First-principles data

We ran DFT (LDA) on Ag2PbS4Zn in I-4, tetragonal (ε_biax = -1.5% in the (001) plane) and found that its calculated band gap is 0.00 eV.
When SnTe6Ti2 in P-31m, trigonal is calculated with HSE06+D3(BJ), the formation energy is -0.54 eV per atom.
We ran DFT-PBEsol on In2BiSbSe4 in P2/m (+1.6% biaxial strain in the (001) plane, other dimensions held) and found that its mean in-plane stress, positive in tension is 1.633 GPa.
We ran DFT-HSE06 on Ca4SeSF4 in C2/m (remark: doubtful: it includes the strain energy of another functional's geometry) and found that its energy of mixing from Ca2SF2 and Ca2SeF2 in the P-3m1 structure is 4.268 meV/atom.
We ran DFT-r2SCAN on H6LuRh in R-3m, rhombohedral and found that its hole mass (harmonic mean over directions) is 0.239 m_e, its shear modulus (Hill average) is 47.05 GPa, its Young's modulus (Hill average) is 119.4 GPa, its elastic constant C11 is 169.3 GPa and its elastic constant C12 is 44.96 GPa.
When Zr3In in Pmmm is calculated with DFT-HSE06, the elastic Debye temperature is 286.7 K.
We ran PET-MAD-S 1.6 (machine-learned potential) on wurtzite GaP (+1.6% [11-20] uniaxial strain) and found that its energy relative to the unstrained cell is 2.158 meV/atom and its uniaxial stress, positive in tension is 2.090 GPa.
We ran WC on CsRbTe in F-43m, cubic and found that its shear modulus (Hill average) is 5.11 GPa, its Young's modulus (Hill average) is 13.50 GPa, its elastic constant C11 is 21.26 GPa, its elastic constant C12 is 8.22 GPa and its elastic constant C44 is 4.34 GPa.
When Ba3STe2 in P-3m1 is calculated with GW (G0W0 from LDA), the calculated band gap is 2.52 eV.
When AuInNi2 in I-4m2, tetragonal is calculated with DFT-PBEsol, the elastic constant C13 is 143.9 GPa, the elastic constant C33 is 223.3 GPa, the elastic constant C44 is 53.25 GPa, the Drude plasma energy (mean over directions) is 5.214 eV, the Drude plasma energy (in the basal plane) is 4.642 eV and the Drude plasma energy (along c) is 6.201 eV.
When MgCu2Zn in P4/mmm is calculated with DFT-HSE06 (remark: doubtful: it includes the strain energy of another functional's geometry), the formation energy is -0.08 eV per atom.
When GePb5Te6 in C2/m, monoclinic is calculated with PET-MAD-S 1.6 (machine-learned potential), the shear modulus (Hill average) is 21.03 GPa, the Young's modulus (Hill average) is 53.45 GPa, the Poisson's ratio (Hill average) is 0.271, the longitudinal speed of sound in a polycrystal is 2.950 km/s, the transverse speed of sound in a polycrystal is 1.654 km/s and the elastic Debye temperature is 169.6 K.
Experiment gives unstrained MnPt3 (Cu3Au type, Pm-3m) an ordered moment of 3.6 μB (for Mn, 77 K, neutron diffraction and magnetization). When L12 MnPt3 (ε_biax = +2% in the (111) plane) is calculated with PBEsol+SOC, the density of states within about 0.2 eV of the Fermi level is 0.873 states/eV per atom, the largest spin moment on one atom is 3.748 μB and the largest orbital moment on one atom, in size is 0.013 μB.
When Al2ScZr3 in P-4m2, tetragonal (in the unit cell of ScZr3Sn2) is calculated with AM05, the calculated band gap is 0.00 eV.
We ran DFT-r2SCAN on Ge2Ru in I4/mcm, tetragonal and found that its resistivity times mean free path, ρλ (in the basal plane) is 9.611 10⁻¹⁶ Ω m² and its resistivity times mean free path, ρλ (along c) is 10.72 10⁻¹⁶ Ω m².
When NbNiPt in C2/c, monoclinic is calculated with DFT-PBEsol, the longitudinal speed of sound in a polycrystal is 5.204 km/s, the transverse speed of sound in a polycrystal is 2.595 km/s and the elastic Debye temperature is 358.2 K.
We ran DFT-r2SCAN on CCrNZr in R3m, rhombohedral (remark: not the ground state; without LO-TO splitting) and found that its highest zone-center phonon frequency is 648 cm⁻¹.
We ran DFT-r2SCAN on Al4CuIr3 in P4/mmm, tetragonal (in the unit cell of Co3CuAl4) (remark: without LO-TO splitting) and found that its highest zone-center phonon frequency is 524 cm⁻¹.
We ran DFT-PBEsol on C3NbTa5 in P3m1, trigonal and found that its lowest optical phonon at the zone centre (negative if imaginary) is 59.04 cm⁻¹, its resistivity from phonons at 300 K (in the basal plane) is 17.71 μΩ cm, its resistivity from phonons at 300 K (along c) is 15.41 μΩ cm, its electron-phonon coupling constant λ is 0.181 and its electrons' mean free path at 300 K is 16.62 nm.
We ran DFT-HSE06 on CdMgSSe in Pmm2, orthorhombic (remark: doubtful: it includes the strain energy of another functional's geometry) and found that its formation energy is -1.11 eV per atom.
When LaPPd5 in P4/mmm, tetragonal is calculated with DFT-PBEsol, the volume is 16.6 Å³ per atom.
We ran HSE06+BSE on Cl in Cmce, orthorhombic and found that its binding energy of the lowest direct exciton is 3.357 eV and its energy of the lowest bright exciton is 3.342 eV.
When GeSe2Ta in P-6m2, hexagonal is calculated with SCAN+rVV10, the density of states within about 0.2 eV of the Fermi level is 0.410 states/eV per atom and the mean Fermi velocity is 4.618 10⁵ m/s.
We ran vdW-DF on zinc-blende MgSe (ε_biax = -1.5% in the (001) plane) and found that its energy relative to the unstrained cell is 1.963 meV/atom and its mean in-plane stress, positive in tension is -0.756 GPa.
When O4SiTi in F-43m, cubic is calculated with DFT (LDA) (remark: doubtful), the hole mass (harmonic mean over directions) is 1.600 m_e.
When AuIn4Sb5 in Imm2, orthorhombic is calculated with DFT-r2SCAN, the lattice constant a is 4.617 Å, the lattice constant b is 23.06 Å, the lattice constant c is 6.377 Å, the density is 6.188 g/cm³, the mean distance to the nearest neighbour is 2.771 Å and the mean distance from Sb to its 4 nearest neighbours is 2.807 Å.
When AgSi2V in P4/mmm, tetragonal is calculated with AM05 (remark: doubtful), the mean Fermi velocity is 3.364 10⁵ m/s.
When Ag5Zn in Pmmm, orthorhombic is calculated with DFT-r2SCAN, the density is 9.979 g/cm³, the mean distance to the nearest neighbour is 2.823 Å, the lattice constant a is 2.892 Å, the lattice constant b is 4.028 Å, the lattice constant c is 8.639 Å and the mean distance from the Zn site to its 12 nearest neighbours is 2.848 Å.
We ran evGW@r2SCAN on Au3S4TiTl in P-43m, cubic and found that its calculated band gap is 1.67 eV.
We ran MS1 on NbNi2 in Immm, orthorhombic (ε_biax = +2.4% in the (001) plane) and found that its volume is 13.1 Å³ per atom.
In the lab, unstrained Ag3In (Pm-3m) shows a volume of 17.79 Å³/atom (diffraction). When α′-Ag3In in Pm-3m, cubic (+1% [111] uniaxial strain) is calculated with WC (remark: doubtful: the k-mesh, or the interpolation on it, may be too coarse), the volume is 18.1 Å³ per atom.
We ran DFT-PBEsol on AgIn2Zn in Pm, monoclinic and found that its density of states within about 0.2 eV of the Fermi level is 0.315 states/eV per atom, its shear modulus (Hill average) is 19.55 GPa, its Young's modulus (Hill average) is 53.12 GPa, its Drude plasma energy (mean over directions) is 8.189 eV, its resistivity times mean free path, ρλ (mean over directions) is 9.809 10⁻¹⁶ Ω m² and its Poisson's ratio (Hill average) is 0.359.